{"formula": "FeLaO6Sr2", "sg": "R-3", "xc": "GGA-PBE", "magnetic moment per atom [μB per atom]": 0.30}
{"formula": "Ni2Sc", "sg": "Fd-3m", "case": "+1% isotropic strain within the (001) plane", "experiment": "unstrained Ni2Sc (Fd-3m): volume = 13.84 Å³/atom (diffraction)", "xc": "GGA-PBE", "atomic volume [Å³ per atom]": 13.9}
{"formula": "AsIn2P", "sg": "P3m1", "xc": "WC", "calculated bandgap energy [eV]": 0.00}
{"formula": "rhombohedral diindium trioxide", "xc": "GGA-PBEsol", "remark": "doubtful", "harmonic mean of the directional hole effective masses [m₀]": 3.353}
{"formula": "AlO8Sc3Zn2", "sg": "R-3m", "case": "-1% isotropic strain within the (0001) plane", "xc": "GGA-PBEsol", "atomic volume [Å³ per atom]": 11.1}
{"formula": "CoPd", "sg": "P-6m2", "experiment": "CoPd (alloy, Fm-3m): saturation moment per atom = 1.165 μB (magnetic induction)", "xc": "PW91", "magnetic moment per atom [μB per atom]": 1.10}
{"formula": "AsIO2Th2", "sg": "P4mm", "xc": "r²SCAN", "GH [GPa]": 34.08, "VRH Young's modulus [GPa]": 80.26, "single-crystal elastic constant C11 [GPa]": 166.2, "single-crystal elastic constant C12 [GPa]": 18.39, "single-crystal elastic constant C13 [GPa]": 24.51}
{"formula": "Sb2Se5Sn2", "sg": "Cm", "case": "+2.4% isotropic strain within the (001) plane", "xc": "GGA-PBEsol", "remark": "doubtful", "total energy per atom referenced to zero strain [meV/atom]": 8.994}